crystal	symmetry	case	functional	remark	result	expt.
CsLaIn2I6	R3	-	DFT-PBEsol	-	formation energy -1.2 eV per atom	-
Ga3Cu2La	No. 191	biaxial ε∥ = +0.8%, (10-10) plane	r2SCAN+SOC	-	density of electronic states g(E) within roughly 0.2 eV on either side of the Fermi level 0.280 states/eV per atom; strain energy per atom 1.190 meV atom⁻¹; average in-plane stress (tensile positive) 1.401 GPa	-
MgGeSnS3	No. 156	-	PET-OMat-S (machine-learned potential)	without LO-TO splitting	highest Γ-point phonon frequency 280 cm⁻¹	-
Ag3In2Ge	P6/mmm	-	DFT-r2SCAN	-	formation energy 0.2 eV per atom	-
ZrAl2O5	No. 63	-	MACE-MPA-0 (machine-learned potential)	-	mean atomic volume 12 Å^3/atom	-
Ta2SiP3	No. 115	constrained to the Hf2SiP3 lattice	DFT-HSE06	-	calculated band gap 0.0 eV	-
Pb5SSe2Te2	R3m	-	DFT-PBEsol	-	mean atomic volume 30 Å^3/atom	-
Cu2LaBaSb2	No. 164	-	WC	-	density of electronic states g(E) within roughly 0.2 eV on either side of the Fermi level 0.588 states/eV per atom	-
Cu4PtHf	No. 216	-	DFT-PBEsol	-	density of electronic states g(E) within roughly 0.2 eV on either side of the Fermi level 0.430 states/eV per atom; GH 74.91 GPa; polycrystalline Young's modulus (Hill) 199.3 GPa; C11 299.5 GPa; C12 143.5 GPa; C44 72.91 GPa	-
PdAuCaGe2	No. 119	-	r2SCAN+rVV10	-	mean atomic volume 19 Å^3/atom	-
Nb3AsP2	Fdd2	-	PET-MAD-S 1.6 (machine-learned potential)	-	formation energy -1.0 eV per atom	-
MgRbN3O6	No. 146	-	DFT-r2SCAN	-	mean atomic volume 13 Å^3/atom	-
barium hexafluorosilicate (BaSiF6)	No. 225	-	DFT-PBEsol	-	mean electronic dielectric constant ε∞ 1.824; isotropically averaged refractive index n(λ → ∞) 1.351; birefringence Δn (ne − no) 0.000	-
cubic magnesium peroxide	-	biaxial ε∥ = -0.5%, (001) plane	RS-DDH	-	calculated direct gap Eg,dir 8.333 eV	MgO2 (Pa-3): optical gap = 4.41 eV (nanostructure, UV-Vis absorption)
Zn2MgPd9	No. 164	-	AM05	-	mean atomic volume 14 Å^3/atom	-
CuEuGe3	No. 107	-	DFT-PBEsol	-	formation energy -0.4 eV per atom	-